DFT results

Task: estimate the r2SCAN+rVV10 result for trigonal NiCuYS4 [P3m1, #156].
Answer: heat of formation -1.00 eV atom⁻¹

Task: estimate the DFT (r2SCAN) result for the (0 0 1) face of tetragonal PtIr3Mn2Cr2 [P-4m2, #115].
Answer: specific surface energy 2.43 J/m2

Task: estimate the DFT (r2SCAN) result for monoclinic NiAgSbXeF11 [C2/c, #15].
Answer: calculated Eg^dir 0.97 eV

Q: What does DFT (r2SCAN) give for tetragonal Zn8Cd14Ag22S9 [P-4m2, #115]?
A: The magnetic moment is 0.00 μB/atom.

Task: estimate the r2SCAN+rVV10 result for hexagonal Sc2NiSe5 [P-6m2, #187].
Answer: heat of formation -1.22 eV atom⁻¹

Task: estimate the r2SCAN+U+rVV10 result for Ni2PdSnO5 [Pmm2].
Answer: maximum local moment m_max 1.61 μ_B, saturation magnetization 0.00 T, unsigned degree of spin polarisation at EF 0.00 % and energy by which FM order is favored over the best competing order -31 meV per magnetic atom

Task: estimate the DFT (r2SCAN) result for BaAg2Te2O8 [C2].
Answer: heat of formation -1.18 eV atom⁻¹

Task: estimate the r2SCAN+U result for the (1 0 0) face of cubic NiAgKF6 [F-43m, #216] (remark: may be polar).
Answer: specific surface energy 0.46 J/m2

Q: What does DFT (r2SCAN) give for rhombohedral Pt3IrPr2 [R-3m, #166]?
A: The heat of formation is -1.01 eV atom⁻¹.

Q: What does DFT (r2SCAN) give for monoclinic Sn2Co3Si6 [C2/m, #12] (treated as non-magnetic)?
A: The D_calc is 5.70 g/cm3, the cohesive energy of the solid is 4.70 eV atom⁻¹ and the DOS(EF) is 0.287 per eV per atom.

Task: estimate the DFT (r2SCAN) result for orthorhombic Ni2BaGe [Pmmn, #59].
Answer: G 25 GPa and modulus of elasticity in tension 66 GPa

Task: estimate the r2SCAN+rVV10 result for monoclinic NiS2 [P21/c, #14].
Answer: V/N 16.5 Å^3/atom
Experimentally, NiS2 (Pa-3) has a volume of 15.33 Å³/atom (diffraction).

Q: What does DFT (r2SCAN) give for monoclinic V2HfSc4Li2N8 [Pc, #7]?
A: The V/N is 10.3 Å^3/atom.

Task: estimate the hybrid DFT (HSE06) result for orthorhombic NiLiPO4 [Pnma, #62].
Answer: heat of formation -2.22 eV atom⁻¹

Q: What does r2SCAN+rVV10 give for trigonal Cd2AsSe4F [P-3m1, #164]?
A: The D_calc is 5.83 g/cm3, the energy above the lowest-energy combination of other phases is 305 meV per atom, the cohesive energy of the solid is 2.66 eV atom⁻¹ and the DOS(EF) is 0.52 per eV per atom.

Q: What does DFT (r2SCAN) give for the (10-11) face of hexagonal Ni9ZrHf2 [P63/mmc, #194] (treated as non-magnetic)?
A: The WF is 4.50 eV.

Q: What does DFT (r2SCAN) give for cubic PdCoFe2 [Fm-3m, #225]?
A: The magnetic moment is 2.15 μB/atom.

Task: estimate the r2SCAN+U result for Cu2NiO3 [Cmmm].
Answer: V/N 12.6 Å^3/atom

Task: estimate the DFT (r2SCAN) result for the (11-20) face of hexagonal CrLu3Pr3SbTe [P-62m, #189].
Answer: specific surface energy 0.92 J/m2

Task: estimate the r2SCAN+rVV10 result for tetragonal Th2AsON [I-4m2, #119].
Answer: D_calc 9.74 g/cm3 and cohesive energy of the solid 7.25 eV atom⁻¹

Task: estimate the DFT (r2SCAN) result for rhombohedral Mg5O3 [R3m, #160].
Answer: heat of formation -2.18 eV atom⁻¹

Q: What does AFQMC on cohesion (with the RPA's size correction) give for monoclinic Ti2In2O7 [C2/m, #12]?
A: The auxiliary-field QMC cohesive energy E_coh is 5.64 eV atom⁻¹ and the fraction of the cohesive energy due to electron correlation is 42 %.

Q: What does DFT (r2SCAN) give for orthorhombic CoCuCa2N2 [Pmmm, #47]?
A: The V/N is 15.0 Å^3/atom.

Task: estimate the DFT (r2SCAN) result for the (1 0 5) face of tetragonal B2S [I41/amd, #141].
Answer: E_vac − E_VBM 4.93 eV

Q: What does r2SCAN+U+rVV10 give for Mg3Co9Si16O39(CN)F9 [P1]?
A: The calculated Eg^dir is 3.28 eV.

Task: estimate the DFT (r2SCAN) result for triclinic Ag4CaO3 [P1, #1] (remark: the magnetic order is undecided).
Answer: magnetic moment 0.01 μB/atom

Task: estimate the DFT (r2SCAN) result for triclinic V2TiGa2Mg10O20 [P1, #1] (treated as non-magnetic).
Answer: heat of formation -2.76 eV atom⁻¹

Task: estimate the r2SCANh result for monoclinic Sm4Ba3O9 [C2/m, #12] (remark: 4f moments left out).
Answer: magnetic moment 0.00 μB/atom

Q: What does r2SCAN+U give for triclinic Mn7Er8O24 [P-1, #2] (remark: 4f moments left out)?
A: The magnetic moment is 0.64 μB/atom.

Task: estimate the DFT (r2SCAN) result for orthorhombic AlHfMg [Imma, #74].
Answer: heat of formation -0.14 eV atom⁻¹

Q: What does DFT (PBEsol) give for tetragonal Fe2ZrSi2 [I4/mmm, #139]?
A: The G is 95 GPa and the modulus of elasticity in tension is 246 GPa.

Task: estimate the DFT (PBEsol) result for trigonal AlFe2 [P-3m1, #164].
Answer: calculated bandgap energy 0.00 eV